MnAu5Ag2 (I4/mmm) / r2SCAN+rVV10 (remark: without LO-TO splitting) / highest zone-center phonon: 171 cm-1
SrScAg2Ga2 (P-3m1) / HSE06 hybrid DFT (remark: without LO-TO splitting) / highest zone-center phonon: 208 cm-1
ordered K2CuP0.5Sb0.5 (Amm2) / PET-OMat-S (machine-learned potential) (remark: without LO-TO splitting) / highest zone-center phonon: 342 cm-1
C5H9NO3S (P1), 1.5 GPa / r2SCAN+D3(BJ) (remark: without LO-TO splitting) / highest zone-center phonon: 3474 cm-1 [measured: C5H9NO3S (P1) at ambient pressure: highest zone-centre phonon = 3390 cm⁻¹ (FTIR)]
wurtzite AlSb / DFT (PBEsol) (remark: without LO-TO splitting) / highest zone-center phonon: 319 cm-1 [measured: AlSb (F-43m): highest zone-centre phonon = 319 cm⁻¹ (infrared reststrahlen reflectivity)]
AlB5N6 (P3m1), 6 GPa / DFT (PBEsol) (remark: without LO-TO splitting) / highest zone-center phonon: 1264 cm-1
SrCaInN (Cmcm) / SevenNet-l3i5 (machine-learned potential) (remark: without LO-TO splitting) / highest zone-center phonon: 379 cm-1
Y2BiS2 (I4/mmm) / HSE06 hybrid DFT (remark: without LO-TO splitting) / highest zone-center phonon: 347 cm-1
Cs2Na3Br5 (C2/m) / PET-MAD-S 1.6+D3(BJ) (machine-learned potential) (remark: without LO-TO splitting) / highest zone-center phonon: 183 cm-1
CaP2GeO6 (R-3) / DFT (PBEsol) (remark: without LO-TO splitting) / highest zone-center phonon: 952 cm-1
Ba2Cd2Sb2O (I4/mmm) / SevenNet-l3i5 (machine-learned potential) (remark: without LO-TO splitting) / highest zone-center phonon: 226 cm-1
Ti5Zn3 (Cmmm) / PET-OMAD-S (machine-learned potential) (remark: without LO-TO splitting) / highest zone-center phonon: 267 cm-1
Mg2Hg3Zn2Se7 (R3m) / SevenNet-0 (machine-learned potential) (remark: without LO-TO splitting) / highest zone-center phonon: 262 cm-1
P2Se3 (P-3m1) / DFT-LDA (remark: without LO-TO splitting) / highest zone-center phonon: 373 cm-1
nickeline (NiAs), (0001) plane strained biaxially by +2.25%, remaining dimensions unchanged / DFT (PBEsol) (remark: without LO-TO splitting) / highest zone-center phonon: 291 cm-1
KIn3I4 (Cmmm) / r2SCAN meta-GGA (remark: without LO-TO splitting) / highest zone-center phonon: 112 cm-1